Pt10CuNi [Imm2] by PET-OMat-S (machine-learned potential) → polycrystalline transverse sound velocity 1.554 km s⁻¹, Debye temperature ΘD from the average sound velocity 212.1 K
Pd5AgSe [P4/mmm] by GAM → mean atomic volume 17.4 Å³/atom
RaNaSF [P4/nmm] by DFT-r2SCAN → formation energy -2.58 eV atom⁻¹
Ba5Bi2OSe [P4/mmm] by AK13 → hole effective mass (harmonic mean over directions) 0.381 mₑ
Cd4SnTe5 [R-3m] by DFT-r2SCAN (remark: without LO-TO splitting) → highest phonon wavenumber at q = 0 (without LO–TO splitting) 144 cm⁻¹
Cd3Hg2SeTe4 [R3m] by DFT (LDA) (remark: doubtful: it includes the strain energy of another functional's geometry) → formation energy -0.28 eV atom⁻¹
Ga2Al4P3Sb3 [P3m1], at the lattice parameters of Ga2Al4P3As3 by DFT-PBEsol → electronic DOS in a window of about ±0.4 eV centered on the Fermi energy 0.090 states/eV per atom
Ga2Al2B3As7 [I-4m2] by PET-OMAD-S (machine-learned potential) (remark: without LO-TO splitting) → highest phonon wavenumber at q = 0 (without LO–TO splitting) 588 cm⁻¹
KAl2F7 [Cmmm] by DFT-PBEsol → mean atomic volume 11.2 Å³/atom
Mg2BN2Cl [C2/c] by B3LYP → calculated Eg (direct) 5.592 eV, GH 30.66 GPa, VRH-averaged elastic modulus E 80.58 GPa, Poisson's ratio (Hill) 0.314, polycrystalline longitudinal sound velocity 7.119 km s⁻¹, polycrystalline transverse sound velocity 3.707 km s⁻¹
RbVOBr3Cl [P1] by DFT-HSE06 → bulk modulus B 5 GPa
In2As [P6_3/mmc] by DFT-HSE06 → calculated VBM–CBM gap 0.00 eV
TiIrCuGa [F-43m] by DFT-r2SCAN → electronic DOS in a window of about ±0.2 eV centered on the Fermi energy 0.775 states/eV per atom, average Fermi velocity 3.073 10⁵ m/s, ħω_p (directional average) 4.018 eV, directionally averaged resistivity–mean free path product 10.59 10⁻¹⁶ Ω m²
HgSiSbH [P3m1] by rev-vdW-DF2 → bulk modulus B 15 GPa
TlSe-type In0.5Ga0.5Te, biaxially strained by +1% in the (110) plane by DFT-PBEsol → energy relative to the unstrained structure 1.173 meV per atom, mean in-plane stress (negative in compression) 0.645 GPa
C54-TiSi2, uniaxial [100] strain of +1.2% by DFT-r2SCAN → lowest zone-centre optic mode frequency (negative when imaginary) 190.4 cm⁻¹
RbMgSb [P4/nmm] by DFT (LDA) → hole effective mass (harmonic mean over directions) 0.453 mₑ
Cu3AsS4 [P-43m], +2% biaxial strain in the (111) plane by PET-MAD-S 1.6 (machine-learned potential) → energy relative to the unstrained structure 6.866 meV per atom, mean in-plane stress (negative in compression) 2.891 GPa
Mg4IrMn [I422] by DFT-PBEsol → calculated VBM–CBM gap 0.00 eV
CdAg3 [P-6m2] by DFT-r2SCAN → formation energy -0.01 eV atom⁻¹
Na2HgGeSSe3 [Cm] by DFT-PBEsol → electron band mass 0.14 mₑ
SrLiN [I4mm] by DFT-HSE06 → formation energy 0.04 eV atom⁻¹
Li3Bi [P6_3/mmc], at the lattice parameters of Li3Sb by DFT-HSE06 → calculated VBM–CBM gap 0.71 eV; vs experimental value: unstrained Li3Bi (Fm-3m): band gap 0.7 eV (thermal gap)
Pb4Be2S3Se3 [C2/m] by DFT-PBEsol (remark: without LO-TO splitting) → highest phonon wavenumber at q = 0 (without LO–TO splitting) 608 cm⁻¹
Ti2VPd [P4_2/mmc] by r²SCAN+SOC → electronic DOS in a window of about ±0.2 eV centered on the Fermi energy 0.958 states/eV per atom
AgNi4Zn5 [P4/mmm] by MACE-MPA-0 (machine-learned potential) → lowest zone-centre optic mode frequency (negative when imaginary) 56.45 cm⁻¹
Mg2GaAl2 [P2/m] by DFT-PBEsol → bulk modulus B 57 GPa
Mg2CdZnO4 [P-4m2] by DD-RSH-CAM+SOC → calculated Eg (direct) 4.450 eV
MgBe2N2 [P-3m1] by DFT-PBEsol → mean atomic volume 7.6 Å³/atom; vs experimental value: volume 7.70 Å³/atom (diffraction)
MgGeO3 [C2/m] by AM05 (remark: doubtful: it includes the strain energy of another functional's geometry) → formation energy -2.14 eV atom⁻¹; vs experimental value: MgGeO3 (phase not stated): formation enthalpy -1208.3 kJ/mol (298 K)
BaLa2Se3 [P-3m1] by PET-OMat-S (machine-learned potential) (remark: without LO-TO splitting) → highest phonon wavenumber at q = 0 (without LO–TO splitting) 170 cm⁻¹
H4ZnO2Br2 [C2/m] by HISS → mean atomic volume 15.6 Å³/atom; vs experimental value: H4ZnO2Br2 (Immm): volume 15.95 Å³/atom (diffraction)